Calculated properties

Task: estimate the PBEsol result for the (0001) surface of Gd2O3 [R-3c] (7.5 Å film).
Answer: mean distance to the nearest neighbour 2.182 Å, distance between the film's outermost nuclei 6.117 Å and shortest distance between two atoms 2.089 Å

Task: estimate the HSE06@PBE result for a nanosheet of trigonal Sn2GeSe6 [P-31m] (1-layer-thick film).
Answer: calculated smallest direct gap 1.455 eV

Q: What does r2SCAN give for cubic barium strontium zirconium oxide BaSr3Zr4O12 [Im-3m] (remark: doubtful: it includes the strain energy of another functional's geometry)?
A: The energy of mixing from BaZrO3 and SrZrO3 in the Pm-3m structure is 1.085 meV/atom.

Q: What does PBE give for As(Sb) (q = 0) (site 2 of 2) in orthorhombic Ga4AsSb3 [Amm2] (32 atoms per supercell)?
A: The mean outward shift of the defect site's first shell of neighbours is -0.125 Å and the largest shift of a host atom is 0.137 Å.

Q: What does PBEsol give for monoclinic AlGa2InPN3 [Pm]?
A: The volume is 14.1 Å³/atom.

Task: estimate the PBEsol result for galena (lead(II) sulfide).
Answer: volume 25.7 Å³/atom
Experimentally, it has a volume of 25.98 Å³/atom (200 K, diffraction).

Task: estimate the AM05 result for rhombohedral cadmium zinc selenide CdZnSe2(11-20) [R3m] (8.3-Å-thick slab).
Answer: electron affinity 3.90 eV

Q: What does LDA give for cubic Ca4Cl5F3 [P-43m] (remark: doubtful: the cell and its end members may not have kept one structure)?
A: The energy of mixing from CaF2 and CaCl2 in the Fm-3m structure is 212.5 meV/atom.

Task: estimate the optB88-vdW result for hexagonal titanium palladium germanide TiPdGe(10-10) [P-62m] (15.1-Å-thick slab).
Answer: density of states within about 0.2 eV of the Fermi level 0.768 states/eV per atom

Task: estimate the PBEsol result for a (001)-oriented surface of cubic SnS2 (tin disulfide) [Fd-3m] (7.8-Å-thick slab).
Answer: electron affinity 4.96 eV
Experimentally, SnS2 (2H polytype, hexagonal layered, P-3m1) has an electron affinity of 4.16 eV (single crystal, (001) face, 300 K, IPES and XPS secondary electron cut-off).

Task: estimate the PBE result for a (001)-oriented surface of cubic CdO (cadmium oxide) [Fm-3m] (16.7-Å-thick slab).
Answer: mean distance to the nearest neighbour 2.386 Å, distance between the film's outermost nuclei 14.36 Å and shortest distance between two atoms 2.379 Å

Task: estimate the Stillinger-Weber (force field) result for orthorhombic mercury zinc selenide HgZn2Se3 [Imm2].
Answer: volume 24.4 Å³/atom

Task: estimate the PBEsol result for a (100)-oriented surface of orthorhombic HfW intermetallic [Cmmm] (6.7-Å-thick slab) (remark: doubtful: it includes the strain energy of another functional's geometry).
Answer: surface energy 2.54 J/m2

Task: estimate the PBEsol result for a (100) slab of Na3Sn intermetallic (around 10 angstroms thick, outermost sodium swapped out for lanthanum).
Answer: mean distance to the nearest neighbour 3.205 Å, height between the outermost atoms 10.52 Å and distance from a replaced site to the nearest atom of the rest of the film 3.134 Å

Task: estimate the PBE result for a (10-11)-oriented surface of rhombohedral Ni3Au2 intermetallic [R-3m] (9.4-Å-thick slab).
Answer: density of states within about 0.2 eV of the Fermi level 1.366 states/eV per atom, spin polarisation near the Fermi level -70.20 % and largest spin moment on one atom 0.780 μB

Q: What does PBEsol give for trigonal CoCuAl3 intermetallic [P3m1]?
A: The bulk modulus is 131 GPa.

Q: What does LDA give for monoclinic AlGa2As2Sb [Cm] (remark: doubtful: the gap is so narrow that the bands may be inverted)?
A: The hole mass (harmonic mean over directions) is 0.045 m_e.

Task: estimate the HSE03 result for tetragonal lanthanum lutetium nitride LaLuN2(110) [P4/mmm] (12.4-Å-thick slab) (remark: doubtful: the k-points may have missed a band edge, or a crossing of bands).
Answer: electron affinity 2.55 eV

Task: estimate the vdW-DF result for monoclinic chromium(III) chloride.
Answer: electron effective mass 2.24 m_e

Task: estimate the LDA result for a sheet of 3R-MoS2 [R3m] (1 layer).
Answer: ionization potential 6.03 eV
In experiments on MoS2 (2H monolayer, P63/mmc), the ionisation energy is 6.02 eV (monolayer, UPS).

Task: estimate the r2SCAN result for the (001) surface of α-MgH2 [P42/mnm] (6.0 Å film) (remark: doubtful: it includes the strain energy of another functional's geometry).
Answer: surface energy 0.75 J/m2

Q: What does r2SCAN give for rhombohedral aluminum bismuth oxide AlBiO3 [R-3]?
A: The calculated smallest direct gap is 3.873 eV.

Task: estimate the PBEsol result for orthorhombic indium aluminum gallium arsenide InAlGaAs3(110) [C2221] (16.5-Å-thick slab).
Answer: electron affinity 4.36 eV

Q: What does vdW-DF-cx give for a (110)-oriented surface of cubic ZrPdSn intermetallic [F-43m] (8.9-Å-thick slab)?
A: The calculated band gap is 0.00 eV.

Q: What does PBEsol give for monoclinic Na2K2H4Se3S [Cm]?
A: The calculated band gap is 2.42 eV.

Q: What does PBE give for Vac(O) (q = 0) (site 3 of 4) in orthorhombic ruthenium iridium vanadium oxide RuIr2VO8 [Cmm2] (24 atoms per supercell)?
A: The density of states within about 0.4 eV of the Fermi level is 0.591 states/eV per atom, the spin polarisation near the Fermi level is 13.80 %, the net spin moment of the cell is 1.474 μB and the largest spin moment on one atom is 0.632 μB.

Task: estimate the LDA result for the (11-20) surface of Y2Ni2BiSb [R3m] (6.7 Å film).
Answer: work function 3.66 eV

Task: estimate the LDA (VWN) result for a nanosheet of monoclinic hafnium platinum sulfide HfPtS4 [P2/m] (3-layer-thick film) (remark: doubtful: the cells may differ in a second way, such as a distortion that only some of them made, so their differences needn't come from the stated change).
Answer: calculated band gap 0.75 eV

Q: What does PBEsol give for orthorhombic TiW3 intermetallic [Cmmm]?
A: The volume is 15.6 Å³/atom.

Task: estimate the PBE0@PBE result for a sheet of Hf2Se3S [Cm] (2 layers).
Answer: electron affinity 4.46 eV

Task: estimate the WC+SOC result for a (001)-oriented surface of tetragonal Au (gold) [I4/mmm] (8.6-Å-thick slab).
Answer: calculated band gap 0.00 eV
As measured, bulk Au (phase not stated) has a band gap of 0 eV (a metal, no gap).

Q: What does SevenNet-l3i5 (machine-learned potential) give for Cd3Mg2ZnTe6 [P31m]?
A: The volume is 34.7 Å³/atom.